Ca2Cu3Ga6 (space group P-62m) was studied in r²SCAN-L, where its volume equals 18.4 Å³ per atom.
Within r²SCAN+U, sodium chromium oxide (space group P63/mmc, hexagonal) is found to have a compression modulus of 135 GPa.
Ag2CdGeO4 (space group Pmn21) was studied in r²SCAN with the gap of HSE06, with independent particles, where its largest principal value of the long-wavelength refractive index n_∞ equals 2.14 and its single-oscillator energy E_0 equals 4.4 eV.
barium indium nitride (Ba3InN) (space group C2/m, monoclinic) was studied in DFT (r2SCAN), where its electric field gradient V_zz at the N site equals -0.94 10²¹ V/m², its asymmetry parameter of the electric field gradient at the nitrogen site equals 0.02 and its highest nuclear quadrupole resonance frequency of nitrogen-14 equals 0.449 MHz.
Within G0W0 from r²SCAN, murdochite-type Ni6MnO8 (start: r²SCAN) is found to have an E_g (G0W0/r2SCAN) of 2.83 eV, a smallest same-spin direct gap from G0W0 on top of r²SCAN of 2.90 eV, an exchange splitting of the conduction band minimum from G0W0 on top of r2SCAN of 0.43 eV and a quasiparticle spin splitting of the VB edge in r²SCAN-based G_0W_0 of 0.04 eV.
Within DFT (r2SCAN), barium copper phosphide (BaCu6P2) (space group P4/mmm, tetragonal) is found to have a net transport spin polarization along the majority-spin direction of 0.00 %, a smallest principal value of the plasma frequency tensor of 3.75 eV, a ħω_p (largest principal component) of 4.78 eV, a ρλ figure of merit of 17.9 10⁻¹⁶ Ω m², a ρ × λ (best axis) of 15.7 10⁻¹⁶ Ω m² and a resistivity scaling figure of merit ρ_0 × λ (worst axis) of 24.8 10⁻¹⁶ Ω m².
The (01-1) surface of Hf7ZrO16 (space group P1) was studied in DFT (r2SCAN) (remark: may be polar), where its specific surface energy equals 1.64 J/m².
Nb2Te4O13 (space group Pc) was studied in DFT (r2SCAN), where its calculated band-gap energy equals 3.05 eV.
half-Heusler MnNiSb (space group F-43m) was studied in DFT (PBEsol), where its average current spin polarisation with electron–phonon scattering alone equals 100 %, its maximum current spin polarization in any direction (electron–phonon scattering only) equals 100 %, its magnitude of the mean phonon-limited current spin polarization equals 100 % and its phonon-limited resistivity along the most conductive direction at 300 K equals 9.19 uOhm cm.
magnesium cadmium sulfide (Mg2CdS3) (space group Fdd2, orthorhombic) was studied in an optimally tuned hybrid (PBE-based), where its tuned short-range exact-exchange admixture equals 34.9 % and its spread Ω of the Wannier function used in the optimal tuning equals 2.40 Å².
Within DFT (r2SCAN), LiEr6S8 (space group Fm-3m) is found to have a room-temperature resistivity of 21.9 uOhm cm.
yttrium osmium silicide (YOsSi) (space group Pnma, orthorhombic) was studied in a learned potential, harmonic, on a structure that the potential relaxed and DFT didn't, where its lowest Γ-point optical phonon frequency from a machine-learned potential (negative if imaginary) equals 96 cm^-1, its MLIP highest zone-center phonon frequency without the non-analytical correction equals 359 cm^-1, its minimum phonon frequency over cell-doubling q-points with a machine-learned interatomic potential (negative values denote imaginary frequencies) equals 54 cm^-1, its frequency of the most unstable phonon mode with a machine-learned interatomic potential (negative, or 0 if all modes are stable) equals 0 cm^-1, its MLIP maximum phonon frequency equals 367 cm^-1 and its ⟨ω_ph⟩ (ML potential) equals 194 cm^-1.
Within r²SCANh, delafossite CuGaO2 (space group R-3m) is found to have a total (electronic + ionic) dielectric constant of 9.3.
Within PBEsol, with the gap widened to HSE06's, cesium erbium selenide (CsErSe2) (space group R-3m, rhombohedral) (remark: 4f levels left out) is found to have an ε_∞ (scissor-corrected to the HSE06 gap) of 5.2 and a static dielectric constant ε_0 with a scissor correction to the HSE06 gap of 14.1.
Within phonons alone in r²SCAN, at 300 K, intermetallic La2Pt4Ga3 (space group Cmce, orthorhombic) is found to have an electron MFP at 300 K from r²SCAN of 2.0 nm.
Within DFT (r2SCAN), indium iridium oxide (InIr2O6) (space group P21/m, monoclinic) is found to have a shear modulus of 83 GPa and an elastic modulus of 219 GPa.
K2NaBP2 (space group C2/m, monoclinic) was studied in Boltzmann equation in the hybrid HSE06, where its wave-like tunneling fraction of κ_L at 300 K from the Boltzmann transport equation with HSE06 equals 26.16 %, its ratio of maximum to minimum directional lattice thermal conductivity at 300 K from the Boltzmann transport equation with HSE06 equals 1.46, its phonon thermal conductivity κ_ph in the direction where it is lowest, from the Boltzmann equation with HSE06 at 300 K equals 0.68 W/(m·K), its phonon ⟨Γ/ω⟩ at 300 K (HSE06, BTE) equals 4.81 % and its orientation-averaged phonon thermal conductivity at 300 K calculated with the HSE06 hybrid functional equals 0.86 W/(m·K).
molybdenum chromium manganese boride (Mo3Cr2MnB4) (space group Amm2, orthorhombic) was studied in time-dependent r²SCAN, where its main peak position of the TDDFT energy-loss function equals 25.7 eV.
Within DFT (r2SCAN), SrPdIn4 (space group Cmcm) is found to have an intrinsic London penetration depth from r²SCAN, with any correction for spin-orbit coupling of 47 nm, a clean-limit coherence length (r2SCAN, with any SOC correction) of 2956 nm, a λ × mean-squared phonon energy of 48.4 meV² and an ω_log (r2SCAN, with any SOC correction) of 8.9 meV.
Within DFT (r2SCAN), yttrium gallium oxide (Y4Ga2O) (space group Cmce, orthorhombic) is found to have an E_form of -1.32 eV/atom.
Cd2Nb2O7 (space group Fd-3m) was studied in hybrid DFT (HSE06), where its volume equals 12.7 Å³ per atom. In experiments on it, the volume is 12.67 Å³/atom (diffraction).
Within phonons alone in PBEsol, with the spins held in order, at 300 K, manganese monoboride (space group Cmcm, orthorhombic) is found to have an electron MFP for e-ph scattering ℓ_e-ph(300 K) of 5.2 nm and a phonon contribution to the electrical resistivity at 300 K of 19.07 uOhm cm. Measurements on MnB (Pnma) find a resistivity of 57 μΩ cm (293 K).
Within DFT (r2SCAN), tantalum gallium carbide (Ta4GaC3) (space group P63/mmc, hexagonal) is found to have an E_form of -0.66 eV/atom.
intermetallic LaAg2Zn3 (space group P6/mmm, hexagonal) was studied in DFT (r2SCAN), where its net magnetization equals 0.00 μB per atom.